{"formula": "hexagonal lithium iodide", "case": "neutral interstitial lithium (Li_i), 36-atom simulation cell, -1.2% equibiaxial strain parallel to (0001)", "xc": "PBE", "computed largest energy gap near the Fermi level [eV]": 3.344, "computed highest occupied to lowest unoccupied eigenvalue gap [eV]": 0.815, "observed": "LiI (P63mc): optical gap 6.12 eV (film, exciton spectrum)"}
{"formula": "Hf3N4", "sg": "I41/amd", "case": "Bi substituting for Hf (4-fold site), 1 in 12", "xc": "LAK", "remark": "doubtful: it includes the strain energy of another functional's geometry", "ΔE_sub [eV]": 6.74}
{"formula": "Ag3Sb (100) surface", "sg": "Pmmn", "case": "9.8 Å thick", "xc": "PBE", "density of electronic states g(E) within roughly 0.2 eV on either side of the Fermi level [states/eV per atom]": 0.211}
{"formula": "GaN (gallium mononitride)", "case": "neutral interstitial hydrogen atom (H_i), N-rich environment, 36 atoms per supercell", "xc": "vdW-DF-cx", "remark": "doubtful: it includes the strain energy of another functional's geometry", "formation enthalpy [eV]": 3.10}
{"formula": "Mo3CrN4", "sg": "P-6m2", "case": "Mn substituting for Cr, 1 in 4", "xc": "MACE-MPA-0 (machine-learned potential)", "ΔE_sub [eV]": 0.36}
{"formula": "SnHfNb2S8", "sg": "P3m1", "xc": "PBE+D3(BJ)", "density of electronic states g(E) within roughly 0.4 eV on either side of the Fermi level [states/eV per atom]": 0.329}
{"formula": "2H-germanium (0001) surface", "case": "slab thickness 16.7 Å, H-passivated", "xc": "PBE", "surface energy referenced to the bulk and molecular H2 [J/m^2]": 0.297}
{"formula": "InGaN2 (11-20) surface", "sg": "P3m1", "case": "5.0 Å thick", "xc": "HSE06@PBE", "computed E_gap [eV]": 1.62, "observed": "In0.5Ga0.5N (alloy, wurtzite, P63mc): band gap 1.75 eV (film, 295 K, optical absorption)"}